{"compound": "ZnCo3S4", "space_group": "Pmn21", "method": "r²SCAN", "D_calc [g cm⁻³]": 4.16, "decomposition energy ΔE_d (compound minus competing phases) [meV per atom]": 30, "E_coh [eV atom⁻¹]": 4.03}
{"compound": "Y2Cr3Sn5", "space_group": "Ibam", "method": "r²SCAN", "largest atomic magnetic moment [Bohr magnetons]": 3.51, "spontaneous magnetization [T]": 0.00, "magnitude of the spin polarisation P at the Fermi energy [%]": 0.00, "energy of the lowest non-ferromagnetic order relative to the ferromagnetic state [meV per magnetic atom]": -112}
{"compound": "Li3Ni2RuO6", "space_group": "Fddd", "system": "(100) surface", "method": "r2SCAN+U", "ionization potential (IP) [eV]": 5.2}
{"compound": "Bi3S5", "space_group": "P-1", "method": "the learned potential PET-MAD, at its own relaxed structure and not DFT's", "equilibrium volume predicted by a machine-learned interatomic potential [Å³ per atom]": 26.09, "formation energy from a machine learning potential at its own optimized geometries [eV atom⁻¹]": -0.321, "energy relative to competing phases from a machine-learning potential at its own optimized geometries [meV per atom]": 81}
{"compound": "AgTaSb2S6", "space_group": "Pmc21", "method": "r2SCAN+rVV10", "decomposition energy ΔE_d (compound minus competing phases) [meV per atom]": 43}
{"compound": "BaBe5P4", "space_group": "P-1", "method": "diffusion Monte Carlo on cohesion (with LDA's fixed nodes)", "DMC atomization energy per atom [eV atom⁻¹]": 3.73}
{"compound": "ScVMoO7", "space_group": "R3m", "method": "r2SCAN+rVV10", "formation enthalpy [eV atom⁻¹]": -2.7}
{"compound": "niobium dioxide (NbO2)", "space_group": "P21/c", "system": "no spin", "method": "r²SCAN", "V/N [Å³ per atom]": 12, "measured": "NbO2 (I41/a): volume 11.69 Å³/atom (diffraction)"}
{"compound": "molybdenum(III) oxide (Mo2O3)", "space_group": "R-3c", "system": "transition: Néel", "method": "HSE06 fit to orders", "Néel temperature in the mean-field approximation from a fit to HSE06 energies of magnetic configurations [K]": 1785, "Curie–Weiss temperature Θ_CW from a spin-model fit to HSE06 energies of magnetic orders [K]": -2150, "width of the magnon spectrum from mapping HSE06 energies of magnetic orders onto a spin model [meV]": 299, "spin-wave speed c from a spin model fitted to HSE06 energies of magnetic orderings [km/s]": 84.3}
{"compound": "YFe3(10-11) slab", "space_group": "R-3m", "method": "r²SCAN", "work function Φ [eV]": 3.0}
{"compound": "Sr4ScO5", "space_group": "C2/m", "method": "r²SCAN", "remark": "the magnetic order is undecided", "magnetization M [μB per atom]": 0.0}
{"compound": "orthorhombic cesium perchlorate", "method": "the RPA on two polymorphs", "change in the energy above the starting phase on going from DFT to RPA [meV per atom]": 0.0, "ΔE_RPA relative to the initial structure [meV per atom]": 0.0, "extra stabilisation relative to the starting phase due to the random phase approximation [meV per atom]": 0.0}
{"compound": "Ba2TiSiP4", "space_group": "P-4m2", "method": "r²SCAN", "formation enthalpy [eV atom⁻¹]": -0.8}
{"compound": "TaMoCrC", "space_group": "P4/nmm", "method": "r²SCAN", "formation enthalpy [eV atom⁻¹]": -0.3}
{"compound": "high-temperature clinoenstatite (magnesium metasilicate)", "space_group": "C2/c", "method": "r²SCAN", "V/N [Å³ per atom]": 11, "measured": "MgSiO3 (Pbca): volume 10.41 Å³/atom (diffraction)"}
{"compound": "B20 nickel monosilicide", "method": "r²SCAN", "V/N [Å³ per atom]": 11, "measured": "NiSi (Pnma): volume 12.10 Å³/atom (diffraction)"}
{"compound": "Zr2SbAsTe2", "space_group": "Pmmn", "method": "r²SCAN", "formation enthalpy [eV atom⁻¹]": -1.0}
{"compound": "C8HS", "space_group": "P1", "method": "diffusion Monte Carlo on cohesion (with LDA's fixed nodes)", "DMC atomization energy per atom [eV atom⁻¹]": 6.63}
{"compound": "copper(I) selenide (Cu2Se)", "space_group": "P43212", "method": "r²SCAN", "K_0 [GPa]": 85}
{"compound": "Nb2Se5", "space_group": "P21/m", "method": "r2SCAN+rVV10", "D_calc [g cm⁻³]": 6.14, "decomposition energy ΔE_d (compound minus competing phases) [meV per atom]": 35, "E_coh [eV atom⁻¹]": 4.72, "density of states at the Fermi level [per eV per atom]": 0.18}
{"compound": "Cs2BaTe2", "space_group": "Ibam", "method": "r2SCAN+rVV10", "K_0 [GPa]": 11}
{"compound": "Cs2ZnSiS4", "space_group": "C2", "method": "r²SCAN", "formation enthalpy [eV atom⁻¹]": -1.3}
{"compound": "CaCl2F8", "space_group": "P4/mcc", "method": "diffusion Monte Carlo on cohesion (with LDA's fixed nodes, against r2SCAN)", "DMC correction to E_coh [eV atom⁻¹]": -0.26}
{"compound": "Na2MgMn2P2F2", "space_group": "Cmce", "method": "r²SCAN", "D_calc [g cm⁻³]": 3.48, "decomposition energy ΔE_d (compound minus competing phases) [meV per atom]": 15, "E_coh [eV atom⁻¹]": 3.84}
{"compound": "FeSi2", "space_group": "P4/mmm", "system": "(100) surface", "method": "r²SCAN", "work function Φ [eV]": 4.5, "measured": "FeSi2 (Cmce): work function 4.7 eV (film, ultraviolet photoelectron spectroscopy)"}
{"compound": "PdTeO4", "space_group": "P2/m", "method": "r2SCAN+rVV10", "modulus of rigidity [GPa]": 36, "Young's modulus of elasticity [GPa]": 92}
{"compound": "LiAgGeO2", "space_group": "P1", "method": "r²SCAN", "magnetization M [μB per atom]": 0.0}
{"compound": "hafnium ditelluride (HfTe2)", "space_group": "P63mc", "method": "r2SCAN+rVV10", "magnetization M [μB per atom]": 0.0}
{"compound": "ScMgNi5", "space_group": "R3m", "method": "r²SCAN", "V/N [Å³ per atom]": 13}
{"compound": "Ba4CuN3", "space_group": "P2/c", "method": "r²SCAN", "D_calc [g cm⁻³]": 5.63, "decomposition energy ΔE_d (compound minus competing phases) [meV per atom]": 147, "E_coh [eV atom⁻¹]": 3.73}
{"compound": "YMnAl4", "space_group": "F-43m", "method": "r²SCAN", "K_0 [GPa]": 78}
{"compound": "ZrMn4Si2(211) slab", "space_group": "P42/mnm", "method": "r²SCAN", "work function Φ [eV]": 4.2}